First-principles data

Q: What does PBE+rVV10L give for a neutral missing Mo atom (VMo) in a sheet of MoW2S6 (36-atom supercell, referenced to the pure elements) (remark: doubtful: it includes the strain energy of another functional's geometry)?
A: The E_form is 6.85 eV.

Q: What does DFT (r2SCAN) give for a neutral Ge self-interstitial (Ge(i)) in diamond-cubic Ge (32-atom supercell, referenced to the pure elements) (remark: doubtful: it includes the strain energy of another functional's geometry)?
A: The E_form is 3.93 eV.

Q: What does HSE06@PBE give for antifluorite Rb2Se(1 1 1) surface (film thickness 9.2 Å)?
A: The conduction band minimum below the vacuum level is 1.15 eV.

Task: estimate the r2SCAN+D3(BJ) result for a two-dimensional (2D) nanosheet of tetragonal BaSnF4 [P4/nmm] (2 monolayers).
Answer: ionization potential (IP) 5.90 eV

Task: estimate the DFT (LDA) result for trigonal ordered Mg0.5Zn0.5O(11-20) surface [P3m1] (film thickness 9.8 Å).
Answer: computed smallest valence-to-conduction band gap at the same k-point 2.032 eV
In the lab, Mg0.5Zn0.5O (alloy, P63mc) shows a band gap of 4.5 eV (film).

Task: estimate the Stillinger-Weber (force field) result for monoclinic Cd5HgS6 [Cm].
Answer: cell volume per atom 24.9 Å³/atom

Q: What does WC give for orthorhombic Bi2Se3(1 0 0) surface [Pnma] (film thickness 5.8 Å)?
A: The conduction band minimum below the vacuum level is 4.51 eV.

Q: What does DFT (r2SCAN) give for a neutral Pt antisite on the Ga site (PtGa) (5-fold site) in tetragonal YPtGa3 [I-4m2] (25-atom host supercell)?
A: The DOS within ~0.4 eV of EF is 0.403 states/eV per atom.

Q: What does DFT (LDA) give for tetragonal Na3AsSe4 [P-42_1c]?
A: The reciprocal of the direction-averaged inverse hole effective mass is 0.782 m_e.

Task: estimate the DFT (PBE) result for a neutral Sn self-interstitial (Sn(i)) in rhombohedral ordered Si0.5Ge0.375Sn0.125 [R3m] (32-atom host supercell).
Answer: largest host-atom relaxation distance 2.135 Å

Task: estimate the r2SCAN+D3(BJ) result for WMoS2Te2 [Cm].
Answer: length of lattice vector a 13.20 Å, lattice parameter b 3.349 Å, c 5.802 Å, calculated density 7.843 g cm⁻³, average nearest-neighbor distance ⟨dNN⟩ 2.513 Å and β (conventional cell) 98.43 degrees

Q: What does DFT (PBEsol) give for Y substituting for Ca (YCa) in rhombohedral CaB3C3 [R3m] (1-in-4 replacement)?
A: The length of lattice vector a is 6.944 Å, the c is 5.043 Å, the average of the 12 shortest interatomic distances from the doping site is 2.725 Å and the relative change in volume per atom is 1.137 %.

Task: estimate the DFT (PBE) result for tetragonal AuTl2(1 0 1) surface [I4/mcm] (film thickness 9.1 Å).
Answer: work function 3.61 eV

Task: estimate the DFT (r2SCAN) result for a neutral Cu interstitial in rucklidgeite (PbBi2Te4) [R-3m] (28-atom cell).
Answer: computed largest eigenvalue gap in the neighborhood of the Fermi level 0.697 eV and computed occupied-unoccupied gap 0.000 eV
In the lab, PbBi2Te4 (R-3m) shows a band gap of 0.23 eV (an indirect gap, at 17 K, by angle-resolved photoemission, on a single crystal).

Q: What does DFT (r2SCAN) give for the (001) surface of Cu3Al [Pmmn] (9.1 Å film) (remark: doubtful: it includes the strain energy of another functional's geometry)?
A: The surface energy is 1.46 J m⁻².

Task: estimate the SevenNet-l3i5 (machine-learned potential) result for a neutral missing O atom (VO) (next to 1 Sc and 2 Ta) in orthorhombic ScTaO4 [Cmmm] (24-atom supercell, referenced to the pure elements).
Answer: E_form 6.03 eV

Q: What does DFT (PBEsol) give for the (110) surface of L10 IrV [P4/mmm] (5.8 Å film)?
A: The work function is 4.92 eV.

Q: What does r2SCAN+rVV10 give for orthorhombic ordered W0.125Mo0.875N [Pmm2]?
A: The DOS within ~0.4 eV of EF is 0.376 states/eV per atom.

Task: estimate the rigid-ion Morse (force field) result for monoclinic ordered Mg0.25Zn0.75O(0 1 0) surface [Cm] (film thickness 4.9 Å).
Answer: surface energy 1.27 J m⁻²

Task: estimate the DFT (PBEsol) result for As substituting for Te (site 3 of 3) in a sheet of Al2TeSe (16.7% As).
Answer: height difference Δz between the highest and lowest atoms 5.292 Å, average of the 3 shortest interatomic distances from the doping site 2.415 Å and areal strain based on area per atom -0.045 %

Q: What does DFT (PBEsol) give for a (0001) thin film of Co (ca. 10 Å thick, outermost cobalt exchanged for copper)?
A: The work function is 5.09 eV.

Q: What does hybrid DFT (HSE06) give for Zn substituting for Al (ZnAl) (site 1 of 3) in akdalaite (HAl5O8) (1-in-10 replacement)?
A: The computed largest eigenvalue gap in the neighborhood of the Fermi level is 5.299 eV, the computed occupied-unoccupied gap is 0.531 eV, the M_tot per cell is 1 μB and the maximum spin magnetic moment on a single atom is 0.265 μB.

Task: estimate the PBE+D3(BJ) result for a sheet of TaRhTe4 [Pmn21] (2 layers).
Answer: computed energy gap 0.00 eV

Q: What does HSE06@PBE give for rocksalt CsCl(0 0 1) surface (film thickness 3.5 Å)?
A: The computed smallest valence-to-conduction band gap at the same k-point is 5.620 eV.
Measurements on bulk CsCl (CsCl type, Pm-3m) find a band gap of 8.3 eV (mostly low-temperature values).